First-principles data

Compound, Symmetry, System, Theory, Remark, Result, lab value
epsilon-titanium(II) hydride(101) slab, -, thickness t = 7.6 Å, PET-OMAD-S (machine-learned potential), -, surface energy σ 1.4 J/m2, -
HgIn2, I4/mmm, "(100) surface, 6.8 Å film", DFT-PBEsol, -, mean NN distance 3.044 angstrom; geometric slab thickness excluding atomic radii 5.537 angstrom; shortest interatomic distance 2.958 angstrom, -
SnSiO4, #3, -, rigid-ion Morse (force field), -, V/N 16 Å³ per atom, -
Zn2La, #227, "substitutional Al on the Zn site, 25% Al doping", r2SCAN+rVV10, -, DOS within ~0.4 eV of EF 0.542 states/eV per atom, -
InAlGa4As6, #156, -, DFT-PBEsol, doubtful: the gap is so narrow that the bands may be inverted, directional harmonic mean hole mass ⟨1/mh*⟩⁻¹ 0.086 m0, -
diantimony triselenide (Sb2Se3), #62, -, MACE-MPA-0+D3(BJ) (machine-learned potential), -, V/N 27 Å³ per atom, volume = 26.92 Å³/atom (diffraction)
CoPt, -, "(110) film, about 11 Å thick, with Si for the outermost Pt", DFT-PBE, doubtful, spin polarization around the Fermi energy -62.11 %, -
Ti4Si3Ge, Fmmm, "As substituting for Si (next to 2 Ge, 2 Si and 8 Ti), 8.33% As", AM05, -, DOS within ~0.4 eV of EF 0.656 states/eV per atom, -
HgZn3S2Se2, #38, -, DFT-PBE, -, theoretical E_gap 0.9 eV, -
zirconium titanate (ZrTiO4), #88, "(001) facet, thickness t = 10.4 Å", DFT-PBEsol, -, surface energy σ 1.1 J/m2, -
CeLaFe2Si2, P4mm, "Ba substituting for La, 1 in 4", PW91, doubtful: it includes the strain energy of another functional's geometry, substitution energy E_sub 1.4 eV, -
ScNbSi4, #38, -, DFT (LDA), doubtful: it includes the strain energy of another functional's geometry, E_form -0.6 eV/atom, -
Pb2AlNbO6, #6, -, DFT (LDA), -, theoretical width of the largest electronic gap close to EF 1.582 eV; theoretical HOMO-LUMO energy gap ΔEHL 1.582 eV, -
theta-aluminum(III) oxide, #12, "substitutional N on the O site (site 2 of 3), substitution level 1/18", MACE-MPA-0 (machine-learned potential), -, substitution energy E_sub 5.2 eV, -
CsGeBr2Cl(010) slab, #8, thickness t = 16.0 Å, HSE06@PBE, -, theoretical E_gap 3.0 eV, -
Sc2AlN3, C2/m, "(001) surface, 17.7 Å film", DFT-r2SCAN, -, ionisation energy 3.7 eV, -